- Ge2ScGaS5 in P3m1, No. 156: PBE (remark: doubtful: the gap is so narrow that the bands may be crossed or inverted) theoretical band-gap energy 0.08 eV
- PbSe (lead selenide) in Fm-3m, No. 225, on the lattice of PbS: r2SCAN Voigt–Reuss–Hill shear modulus 35.62 GPa, E_Hill 92.82 GPa, C11 199.0 GPa, C12 18.28 GPa, C44 16.85 GPa [experiment: unstrained PbSe (Fm-3m): shear modulus 26.2 GPa (isotropic average of measured elastic constants), Young's modulus 65.2 GPa (300 K, from measured sound speeds, ultrasonic pulse-echo), C12 19 GPa (300 K); unstrained PbSe (cubic, Fm-3m): C44 16 GPa; unstrained PbSe (rock salt, Fm-3m): C11 123.7 GPa (298 K)]
- ordered W0.5Mo0.5O3 in P4/mmm, No. 123: SevenNet-0 (machine-learned potential) frequency of the lowest Γ-point optical mode (negative values denote imaginary frequencies) -230.4 cm-1
- ordered Hf0.75Ti0.25O2 in Pmm2, No. 25: r2SCAN (remark: doubtful: it includes the strain energy of another functional's geometry) formation energy from the elements -3.59 eV/atom
- SbBN2 in P-3m1, No. 164: LDA frequency of the lowest Γ-point optical mode (negative values denote imaginary frequencies) 18.58 cm-1
- Sr2RuHfO6 in P4/mmm: MACE-MPA-0 (machine-learned potential) Voigt–Reuss–Hill shear modulus 78.26 GPa, E_Hill 202.4 GPa, VRH Poisson's ratio 0.293, polycrystalline longitudinal sound velocity 6.277 km/s, v_t (polycrystal) 3.395 km/s, Θ_D (elastic) 474.1 K
- ordered Sb2Se1.5Te1.5 in Pm, No. 6: MACE-MPA-0+D3(BJ) (machine-learned potential) average volume per atom 30.2 Å³/atom
- ordered ZnSn0.5Ge0.5O3 in R3, No. 146: HSE06@PBE theoretical lowest direct band-gap energy E_dir 3.446 eV
- Hf4AuCuAl6 in C2/m, No. 12: PBE average volume per atom 17.1 Å³/atom
- ordered MoSe0.5Te1.5, ultrathin sheet, +0.5% uniaxial strain along a shortest lattice vector: HSE06 theoretical lowest direct band-gap energy E_dir 1.627 eV
- Pt4Bi7Sb in R3, No. 146, +1.6% biaxial strain in the (0001) plane: PET-OMat-S (machine-learned potential) average volume per atom 26.5 Å³/atom
- ordered Al0.5Ga1.5O3 in Cm, No. 8: PBEsol (remark: doubtful) orientationally averaged effective hole mass (harmonic average) 3.261 mₑ